## zirconium chloride in P2/c
r²SCAN+rVV10 results
single-crystal elastic constant C11: 21.8 GPa
single-crystal elastic constant C12: 7.0 GPa
single-crystal elastic constant C13: 6.6 GPa
single-crystal elastic constant C22: 21.3 GPa
single-crystal elastic constant C23: 7.7 GPa
single-crystal elastic constant C33: 37.8 GPa

## BPSe₄ in I222
r²SCAN+rVV10 results
calculated band gap Eg: 1.13 eV

## Dy4MgRh in F-43m
r2SCAN results
bulk modulus B0: 57 GPa

## CsSc(SeO₃)₂ in Pnma
r2SCAN results
electron effective mass along b: 1.4 m_e
electron effective mass me* along the a direction: 3.8 m_e
electron effective mass along the c axis: 8.2 m_e

## Sc₃HfIr₂ in Pmc2₁
r2SCAN results
unscreened intraband plasma energy: 2.11 eV
lowest principal unscreened plasma frequency: 1.72 eV
lowest plasmon energy: 13.45 eV
solar energy absorption of an opaque layer: 48 %
daylight transmittance of a 10 nm film: 27 %
spectral width of the indefinite-permittivity range: 0.00 eV

## Pd in R-3m
r2SCAN results
remark: metallic, and in good metals electrons carry most of the heat
electronic thermal conductivity LσT at room temperature (Wiedemann–Franz): 41 W m-1 K-1
Pugh's ductility index (B/G): 3.32
longitudinal wave velocity: 4.67 km/s
transverse acoustic velocity: 2.17 km/s
mean sound velocity vm: 2.44 km/s
Debye characteristic temperature: 295 K
lower limit of lattice thermal conductivity: 0.82 W m-1 K-1
expt.: Pd (Fm-3m): longitudinal speed of sound = 4.599 km/s (298 K, quasi-isotropic), Debye temperature = 275 K (from elastic constants, elastic constants extrapolated to 0 K); Pd (fcc, Fm-3m): transverse speed of sound = 1900 m/s

## Ca₃Au₂ in P4/mbm
r2SCAN results
occupation n_5d per Au atom: 9.9
normalized first moment of the occupied Au 5d projected density of states about EF: -4.78 eV

## Ba3ZnFe2O9 in P-3m1
r²SCAN+U results
real part of the relative permittivity at 633 nm: 3.0
ε″(633 nm): 4.4

## Rb2Tl2PoO6 in C2/m
r2SCAN results
electron effective mass at 11° from [101̄]: 1.8 m_e
electron effective mass at 19° from [101]: 2.3 m_e
electron effective mass along b: 2.5 m_e

## ScTi₂TaN₄ in P2/m
r2SCAN results
unscreened intraband plasma energy: 6.67 eV
lowest principal unscreened plasma frequency: 6.21 eV
lowest plasmon energy: 15.55 eV
−ε1/ε2 at 633 nm: 3.4
solar energy absorption of an opaque layer: 21 %
daylight transmittance of a 10 nm film: 65 %

## Er₄Ir₇Ge₆ in Im3̄m
r2SCAN results
interband imaginary permittivity ε″ at 3 eV: 18
interband imaginary permittivity ε″ at 5 eV: 10

## Sr₆P₂ON in C2/m
r²SCAN+rVV10 results
spectral width of the indefinite-permittivity range: 0.00 eV
average interband ε₂ between 800 and 2500 nm: 3.5